First-principles data

formula; space group; case; expt.; method; remark; result
SnGe2C3Si2; P1; -1.2% biaxial strain in the (001) plane; -; HSE06; -; "calculated Eg^dir 0.660 eV; strain-induced change in total energy 3.677 meV atom⁻¹; direction-averaged in-plane stress σip (positive for tension) -3.478 GPa"
ordered Mg0.8Zn0.2Se; R-3m; -; -; HSE06; -; "energy at which optical absorption first reaches 10 per micrometre 3.741 eV; reflectivity at 589 nm 20.62 %; real part of the complex refractive index at 589 nm 2.664; k at 589 nm 0.000; real part of the complex refractive index at 193 nm 2.631; k at 193 nm 2.583"
ScLaSe3; P21/m; -; -; LDA; -; effective mass of electrons 0.78 m_e
UIr6Ge6; P6/mmm; -; -; PBEsol; "not the ground state; doubtful"; net magnetization 0.16 μB per atom
Sb2B2P3As; P3m1; -; -; OFR2; -; formation energy per atom 0.03 eV atom⁻¹
RuCo4NiAl2; R-3m; -; -; PBEsol; -; volume 11.5 Å3/atom
BaAl2Ti2O8; P-3; -; -; SevenNet-l3i5 (machine-learned potential); -; "Voigt–Reuss–Hill shear modulus 26.96 GPa; Young's modulus E in the Hill approximation 71.26 GPa; elastic modulus C11 117.7 GPa; elastic modulus C12 54.72 GPa; elastic modulus C13 43.02 GPa; elastic modulus C33 90.32 GPa"
GaBP2; P3m1; biaxial ε∥ = -0.8%, (11-20) plane; -; r2SCAN; -; strain along the (11-20) plane normal 0.337 %
Ga2AlAs3; C222; -; -; HSE06; -; calculated band-gap energy 1.78 eV
Ge2STe; R3m; +1.5% biaxial strain in the (0001) plane; -; optB88-vdW; -; lowest ω_opt(Γ) (< 0 if imaginary) 53.23 cm^-1
CoNi3Se4; P-43m; biaxial ε∥ = -0.5%, (110) plane; -; PBEsol+SOC; -; "D(E) averaged from about 0.2 eV below to about 0.2 eV above EF 0.772 states/eV per atom; max. atomic spin moment ms 0.996 Bohr magnetons; magnitude of the largest atomic orbital magnetic moment 0.037 Bohr magnetons"
Nb2CoIrPd8; P-4m2; -; -; SevenNet-l3i5 (machine-learned potential); -; formation energy per atom 0.10 eV atom⁻¹
ordered Mg0.2Zn0.8O; Immm; biaxial ε∥ = +2%, (001) plane; Mg0.2Zn0.8O (wurtzite, P63mc): band gap 3.58 eV (film, 300 K, UV-Vis transmittance and reflectance); MS0; -; calculated band-gap energy 1.52 eV
Ti2RuCoSb2; R3m; -; -; HSE06; -; D(E) averaged from about 0.2 eV below to about 0.2 eV above EF 0.536 states/eV per atom
Nb3TaVN5; Cm; -; -; r2SCAN; -; volume 10.4 Å3/atom
SrTaH7; P21/m; -; -; PBEsol; doubtful: two programs disagree under PBEsol; effective mass of electrons 2.31 m_e
K3Ag3SbAs; R3m; under 6 GPa; -; SOGGA11; -; volume 27.2 Å3/atom
Ag2HgSiOTe3; Cm; -; -; r2SCAN; -; calculated band-gap energy 0.54 eV
Ru7Co; Fm-3m; biaxial ε∥ = +1.6%, (001) plane; -; PET-OMat-S (machine-learned potential); -; volume 13.7 Å3/atom
ScPS4; P-1; -0.75% biaxial strain in the (001) plane; -; LDA; -; calculated band-gap energy 1.55 eV
CsK2Ag3C6; C2/m; on the lattice of RbK2Ag3C6; -; HSE06; -; "calculated Eg^dir 3.668 eV; directional harmonic mean hole mass ⟨1/mh*⟩⁻¹ 0.974 m_e"
Rh; Fm-3m; +2% biaxial strain in the (110) plane; unstrained Rh (Fm-3m): band gap 0 eV (a metal, no gap); HSE06; -; calculated band-gap energy 0.00 eV
K2Li4SbAs; Pmm2; biaxial ε∥ = +0.75%, (001) plane; -; DD-r2SCANH; -; "energy at which optical absorption first reaches 10 per micrometre 3.034 eV; reflectivity at 589 nm 19.97 %; real part of the complex refractive index at 589 nm 2.615; k at 589 nm 0.043; real part of the complex refractive index at 193 nm 1.067; k at 193 nm 1.869"
SrSn2NiF8; P2/m; -; -; r2SCAN; doubtful; directional harmonic mean hole mass ⟨1/mh*⟩⁻¹ 1.240 m_e
Ga3AsSeS2; Cm; -; -; rev-vdW-DF2; doubtful: the gap is so narrow that the bands may be inverted; effective mass of electrons 0.36 m_e
InHF2; P63/mmc; -; -; PBEsol; -; calculated Eg^dir 3.183 eV
MnCoC2; Pm; -; -; PBEsol; -; "D(E) averaged from about 0.2 eV below to about 0.2 eV above EF 0.710 states/eV per atom; average band velocity magnitude at EF 2.388 10⁵ m/s; DOS spin polarization near EF 30.18 %; max. atomic spin moment ms 1.756 Bohr magnetons"
CaNb2In4; I4/mmm; -; -; r2SCAN+rVV10; -; volume 22.0 Å3/atom
NbWTa2Te8; Pmm2; -; -; rev-vdW-DF2; -; formation energy per atom -0.27 eV atom⁻¹
MnTeS2; R-3m; biaxial ε∥ = -1%, (0001) plane; -; PBEsol; -; net magnetization 0.50 μB per atom
ZrTiTa2Hf4Ge4; Pmm2; -; -; MACE-MPA-0 (machine-learned potential); -; volume 18.5 Å3/atom
ZrRuCuAl; F-43m; -; -; PBEsol; -; K0 170 GPa